Computed values

## chalcopyrite silver indium selenide, +1% biaxial strain parallel to (001)
DFT (PBEsol) results
remark: without LO-TO splitting
highest zone-center phonon frequency: 203 cm-1
measured: unstrained AgInSe2 (I-42d): highest zone-centre phonon = 219 cm⁻¹ (single crystal, polarised far-infrared reflectivity at room temperature)

## fluorite-type barium fluoride
r2SCAN meta-GGA results
theoretical band gap: 7.4 eV
measured: band gap = 10.5 eV

## Nb2CoNiSi2 (space group R-3m, rhombohedral)
AM05 results
remark: doubtful
density of states within about 0.2 eV of the Fermi level: 0.495 states/eV per atom

## Heusler MnPd2Sb (space group Fm-3m, cubic), uniaxial [001] strain of +1.6%, laterally clamped
r2SCAN+rVV10 results
density of states within about 0.2 eV of the Fermi level: 0.333 states/eV per atom
mean Fermi velocity: 6.659 10⁵ m/s
spin polarisation near the Fermi level: -8.00 %
largest spin moment on one atom: 4.199 μB
measured: unstrained MnPd2Sb (Fm-3m): ordered moment = 4.4 μB (for Mn, magnetic and neutron diffraction study)

## cadmium metastannate (space group R32, rhombohedral)
DFT (PBE) results
theoretical band gap: 0.5 eV
measured: CdSnO3 (perovskite): band gap = 3.0 eV

## rock-salt ScAs (space group Fm-3m), -2% biaxial strain in the (001) plane
PET-OMat-S (machine-learned potential) results
energy relative to the unstrained cell: 11.45 meV/atom
mean in-plane stress, positive in tension: -4.671 GPa

## manganese diboride (space group P6/mmm, hexagonal), -3.6% biaxial strain parallel to (11-20)
DFT (PBE) results
remark: not the ground state
density of states within about 0.2 eV of the Fermi level: 0.305 states/eV per atom
mean Fermi velocity: 5.108 10⁵ m/s
spin polarisation near the Fermi level: -1.86 %
largest spin moment on one atom: 1.566 μB
energy relative to the unstrained cell: 36.55 meV/atom
mean in-plane stress, positive in tension: -23.39 GPa
measured: unstrained MnB2 (P6/mmm): ordered moment = 2.6 μB (powder, for Mn, neutron diffraction)

## ScAlO3 (space group C2/m)
MACE-MPA-0+D3(BJ) (machine-learned potential) results
formation energy: -3.4 eV/atom

## SrCaCu2O4 (space group P4/mmm, tetragonal)
DFT (PBE) results
density of states within about 0.2 eV of the Fermi level: 0.178 states/eV per atom

## NaCoZr2F11 (space group C2/m, monoclinic)
DFT (PBE) results
lattice constant a: 9.179 Å
lattice constant b: 6.804 Å
lattice constant c: 7.859 Å
density: 3.566 g/cm³
mean distance to the nearest neighbour: 2.058 Å
β of the conventional cell: 116.1 °
measured: a = 9.037, b = 6.7, c = 7.725 Å (diffraction, on the paper's own axes)

## ZnRh2O4 (space group Fd-3m)
SevenNet-l3i5 (machine-learned potential) results
volume: 12 Å³/atom
measured: volume = 11.12 Å³/atom (diffraction)

## L10 MnGa (space group P4/mmm), +1% biaxial strain in the (001) plane
DFT (PBEsol) results
density of states within about 0.2 eV of the Fermi level: 0.466 states/eV per atom
mean Fermi velocity: 5.158 10⁵ m/s
spin polarisation near the Fermi level: -29.46 %
largest spin moment on one atom: 2.372 μB
energy relative to the unstrained cell: 1.771 meV/atom
mean in-plane stress, positive in tension: 2.142 GPa

## lanthanum lutetium oxide (space group Pnma, orthorhombic), under uniaxial strain of +3% in the [001] direction
DFT (PBEsol) results
lattice constant a: 5.924 Å
lattice constant b: 8.253 Å
lattice constant c: 5.957 Å
density: 8.254 g/cm³
mean distance to the nearest neighbour: 2.241 Å
shortest distance from Lu to its first shell of neighbours: 2.209 Å

## SrPbTi2O6 (space group Imm2)
DFT (PBEsol) results
mean electron effective mass: 0.68 m_e

## gallium vanadate (space group I-4m2, tetragonal)
DFT (PBE) results
volume: 11 Å³/atom

## rhombohedral RbGeI3 (space group R3m), +3% biaxial strain in the (10-10) plane
DFT (PBEsol) results
mean in-plane stress, positive in tension: 0.638 GPa